Computed values

PBEsol run on CuIn2PS2 (space group I-4m2, No. 119), under an applied pressure of 3 GPa finished: lattice constant a = 3.968 Å, lattice constant c = 16.35 Å, density = 5.009 g/cm³, mean distance to the nearest neighbour = 2.376 Å, shortest distance from In to its first shell of neighbours = 2.476 Å, longest distance from In to its first shell of neighbours = 2.485 Å
PBE run on InGaAs2 (space group P3m1, No. 156), under biaxial strain of -1.5% in the (0001) plane finished: lattice constant a = 4.147 Å, lattice constant c = 7.001 Å, density = 5.325 g/cm³, mean distance to the nearest neighbour = 2.529 Å, shortest distance from As to its first shell of neighbours = 2.491 Å, longest distance from As to its first shell of neighbours = 2.676 Å
PBEsol run on t-HfO2, under biaxial strain of -3% in the (001) plane finished: lattice constant a = 3.446 Å, lattice constant c = 5.210 Å, density = 11.30 g/cm³, mean distance to the nearest neighbour = 2.027 Å, shortest distance from O to its first shell of neighbours = 2.027 Å, longest distance from O to its first shell of neighbours = 2.027 Å; vs expt.: unstrained HfO2 (tetragonal, P42/nmc): density 10 g/cm³
PBE run on MgGd2Ge2 (space group P4/mbm, No. 127), uniaxially strained by +1.5% along [001] finished: lattice constant a = 7.315 Å, lattice constant c = 4.353 Å, density = 6.902 g/cm³, mean distance to the nearest neighbour = 2.799 Å, shortest distance from Ge to its first shell of neighbours = 2.549 Å, longest distance from Ge to its first shell of neighbours = 2.549 Å; vs expt.: unstrained MgGd2Ge2 (P4/mbm): a = 7.29, c = 4.28 Å (X-ray diffraction)
rev-vdW-DF2 run on ReNbTe4 (space group P3m1, No. 156), under an applied pressure of 1.5 GPa finished: lattice constant a = 3.610 Å, lattice constant c = 13.27 Å, density = 8.754 g/cm³, mean distance to the nearest neighbour = 2.751 Å, shortest distance from Nb to its first shell of neighbours = 2.790 Å, longest distance from Nb to its first shell of neighbours = 2.792 Å
PBEsol run on WMoO6 (space group P4cc, No. 103), under biaxial strain of -2% in the (110) plane finished: lattice constant a = 5.128 Å, lattice constant c = 7.816 Å, density = 6.073 g/cm³, mean distance to the nearest neighbour = 1.811 Å, shortest distance from O to its first shell of neighbours = 1.716 Å, longest distance from O to its first shell of neighbours = 1.900 Å
rev-vdW-DF2 run on WMo3O12 (space group Pm, No. 6), under biaxial strain of -1% in the (001) plane finished: lattice constant a = 3.830 Å, lattice constant b = 3.684 Å, lattice constant c = 14.41 Å, density = 5.419 g/cm³, mean distance to the nearest neighbour = 1.776 Å, shortest distance from W to its first shell of neighbours = 1.710 Å
PBE run on Ga7P4As3 (space group R3m, No. 160) finished: lattice constant a = 3.966 Å, lattice constant c = 68.02 Å, density = 4.498 g/cm³, mean distance to the nearest neighbour = 2.406 Å
r2SCAN run on WMoSi4 (space group Cmme, No. 67) finished: lattice constant a = 4.539 Å, lattice constant b = 7.811 Å, lattice constant c = 9.076 Å, density = 8.094 g/cm³, mean distance to the nearest neighbour = 2.585 Å
r2SCAN run on SnCdS2 (space group P4/mmm, No. 123) finished: lattice constant a = 3.981 Å, lattice constant c = 5.620 Å, density = 5.504 g/cm³, mean distance to the nearest neighbour = 2.810 Å, shortest distance from Sn to its first shell of neighbours = 2.810 Å, longest distance from Sn to its first shell of neighbours = 2.815 Å
PBEsol run on WMoS4, isolated sheet finished: lattice constant a = 3.142 Å, lattice constant b = 5.443 Å, mean distance to the nearest neighbour = 2.394 Å, height between the outermost atoms = 3.127 Å
PBEsol run on Sn5C4Ge (space group R3m), at 5 GPa finished: lattice constant a = 3.571 Å, lattice constant c = 46.55 Å, density = 6.923 g/cm³, mean distance to the nearest neighbour = 2.202 Å, shortest distance from Ge to its first shell of neighbours = 2.542 Å, longest distance from Ge to its first shell of neighbours = 2.601 Å